formula & space group & case & functional & remark & result & experimental value \\
\hline
BiSc2TaO8 & Imm2 & - & r²SCAN+rVV10 & - & density 6.83 g/cc; cohesive energy (E_coh) 6.35 eV/atom & - \\
LiB28N28 & P2/m, no. 10 & - & r²SCAN+rVV10 & - & bulk modulus B 148 GPa & - \\
ε-Cu3Sn & Pmmn & - & r²SCAN+rVV10 & - & average volume per atom 14 Å^3/atom & volume = 14.05 Å³/atom (diffraction) \\
Cr5B6 & Cmmm, no. 65 & - & r2SCAN & - & magnetization M 0.0 μB/atom & - \\
AuTa48Ge15 & P1, no. 1 & - & r2SCAN & - & calculated E_g 0.0 eV & - \\
Ta8Ti12Sc12C31 & Pm-3m, no. 221 & - & r2SCAN & the magnetic order is undecided & maximum local moment m_max 0.03 μB; μ_0M 0.02 T; unsigned degree of spin polarisation at E_F 7 % & - \\
Li4CdGe2Te3S4 & C2 & - & HSE06 & - & calculated direct band gap 2.86 eV; calculated E_gap with SO coupling 2.64 eV & - \\
Na2Y2Hg3 & I4/mmm & - & r²SCAN+rVV10 & - & mean surface energy of the equilibrium morphology 0.49 J/m^2; area fraction of the dominant facet family in the Wulff shape 60 %; flatness of the crystal's equilibrium form 3.25; elongation of the equilibrium crystal shape 1; sphericity Ψ of the equilibrium particle shape 0.74; formation energy at a particle size of 5 nm -0.270 eV/atom & - \\
CaAs & P-62m, no. 189 & (11-22)-oriented surface & r2SCAN & - & surface energy γ 0.8 J/m^2 & - \\
ZnCu10NiGe4 & P21/m, no. 11 & (010)-oriented surface, non-spin-polarized & r2SCAN & - & vacuum work function 4.8 eV & - \\
K2CaSnO4 & C2/m & (31-1) surface & r2SCAN & - & ΔE_ads of undissociated H2 at the r²SCAN level -0.09 eV & - \\
SrCaCuScO3S & P4/nmm & - & HSE06 & - & calculated direct band gap 2.94 eV; calculated E_gap with SO coupling 2.93 eV & - \\
Gd3CeO6 & Ia-3, no. 206 & - & the free ion's multiplets & - & theoretical free-ion effective moment per f ion at 300 K 2.6 μB & - \\
dinickel germanide (Ni2Ge) & P21/m, no. 11 & (001)-oriented surface & r2SCAN & - & ΔE_ads of undissociated H2O at the r²SCAN level -0.49 eV & - \\
LiCaAlN2 & P21/c & - & r2SCAN & - & bulk modulus B 118 GPa & - \\
Hf13C8P3S3 & P3m1, no. 156 & - & r2SCAN & - & average volume per atom 15 Å^3/atom & - \\
Zn6Cu12PbGe5S24 & C2, no. 5 & - & r²SCANh & - & ΔE_f -0.6 eV/atom & - \\
Mo7TiN12 & Cm, no. 8 & - & PBEsol & - & bulk modulus B 235 GPa & - \\
MnY4S7 & Cm, no. 8 & - & r2SCAN & - & ΔE_f -2.2 eV/atom & - \\
BeCuCsTe2 & Pbcm, no. 57 & - & HSE06 & - & calculated direct band gap 2.38 eV; calculated E_gap with SO coupling 2.20 eV & - \\
Li2KP & Pmmn, no. 59 & neutral potassium vacancy defect & r2SCAN & - & total magnetic moment change ΔM upon vacancy formation 0.00 μB & - \\
ZnCuLiSiS4 & P-421m, no. 113 & - & HSE06 & - & calculated E_g 1.2 eV & - \\
NiPd2Te2 & P321 & (10-10) surface, no spin & r2SCAN & - & vacuum work function 5.0 eV & - \\
defect chalcopyrite zinc indium selenide & - & copper at the zinc position & r²SCAN+rVV10, against HSE06's band edges & - & Cu acceptor level above the valence band maximum 1.01 eV; trap depth of the deepest defect level, relative to the nearest band edge 0.93 eV & - \\